Sc2FeAg (P4/mmm) | rMS-RPBEl (remark: doubtful: it includes the strain energy of another functional's geometry) | ΔHf -0.23 eV/atom
AlMoV2 (Ama2, orthorhombic) | DFT-r2SCAN | ΔHf -0.23 eV/atom
PdZr2Si2 (Immm, orthorhombic) | r2SCAN+SOC (remark: doubtful: it includes the strain energy of another functional's geometry) | ΔHf -0.98 eV/atom
AgAlO2 (I-42d) | DFT-PBEsol | ΔHf -1.88 eV/atom
Co2CaSiGe (I4mm, tetragonal) | DFT-r2SCAN | ΔHf -0.49 eV/atom
BaS2O (Aea2) | DFT-r2SCAN | ΔHf -1.23 eV/atom
HfZn3Al3 (R-3m) | DFT-HSE06 | ΔHf -0.17 eV/atom
PtCuGa4 (P4/mmm) | SevenNet-l3i5 (machine-learned potential) | ΔHf -0.34 eV/atom
L12 TiIr3 (Pm-3m) | PET-MAD-S 1.6 (machine-learned potential) | ΔHf -0.79 eV/atom
VW2CN2 (P-6m2) | DFT-PBEsol | ΔHf -0.71 eV/atom
Sn4Pd (Ccce, orthorhombic) | BEEF-vdW | ΔHf -0.20 eV/atom [experiment: formation enthalpy = -135 kJ/mol, or -0.2798 eV/atom]
TiTaW2 (Imm2) | r2SCAN+rVV10 (remark: doubtful: it includes the strain energy of another functional's geometry) | ΔHf -0.05 eV/atom
MgCs2Cl4 (I4/mmm, tetragonal) | MS-PBEl | ΔHf -1.99 eV/atom
SnTiLaO6 (I-4, tetragonal) | MACE-MPA-0 (machine-learned potential) | ΔHf -2.54 eV/atom
VW2Se6 (Cm, monoclinic) | rev-vdW-DF2 | ΔHf -0.59 eV/atom
Zr4S7Se (Cm, monoclinic) | DFT-r2SCAN (remark: doubtful: it includes the strain energy of another functional's geometry) | ΔHf -1.80 eV/atom
RuCs4O4 (I4/m, tetragonal) | DFT-r2SCAN (remark: not the ground state) | ΔHf -1.36 eV/atom
Ti8Si2C3N3 (P-3m1, trigonal) | MACE-MPA-0 (machine-learned potential) | ΔHf -1.19 eV/atom
Y2CoAl4Ge2 (I4/mmm) | DFT-r2SCAN | ΔHf -0.70 eV/atom
Ni5Mo (P-62m, hexagonal) | r2SCAN+rVV10 | ΔHf 0.01 eV/atom
AlPd2S3 (Cm, monoclinic) | WC (remark: doubtful: it includes the strain energy of another functional's geometry) | ΔHf -0.58 eV/atom
In3Au3S3Te2Se (Cm, monoclinic) | PBEsol+D3(BJ) (remark: doubtful: it includes the strain energy of another functional's geometry) | ΔHf -0.14 eV/atom
Hf2ZrMo3N6 (P-62m) | DFT-PBEsol | ΔHf -1.12 eV/atom
Ni2Nb5MnTa4 (C2/m, monoclinic) | DFT-PBEsol | ΔHf 0.04 eV/atom